Crystal  Symmetry  System  observed  Theory  Result
Ga3Ru4Zr  R-3m, no. 166  -  -  r2SCAN  bulk modulus 215 GPa
Nb4TiC4  I4/m, no. 87  -  -  PBEsol  bulk modulus 243 GPa
Cd2HgTe3  Cc, no. 9  -  -  QSGW  least direct gap by QSGW 1.36 eV
TmHI2  P63/mmc, no. 194  -  -  rev-vdW-DF2  formation energy -1.2 eV per atom
orthorhombic NbSrO3  -  -  volume 13.07 Å³/atom (diffraction)  r2SCAN  volume 13 Å³ per atom
RhMg2Ca  Pnma, no. 62  -  -  r2SCAN  density 3.65 g/cm³; energy above competing phases -31 meV/atom; cohesive energy 3.12 eV/atom; states at Fermi level 0.45 per eV per atom
Pt2Sc  I41/amd, no. 141  carbon interstitial defect (C_i)  -  r2SCAN  binding energy of one added C atom -2.50 eV; volume that one added C atom takes up 9.7 Å³; change of the cell's net moment with one C atom added 0.00 μB
Hg3SeS2  C2, no. 5  -  -  DD-r²SCANH with spin-orbit coupling  excess of the least direct gap over the band gap by DD-r2SCANH 0.02 eV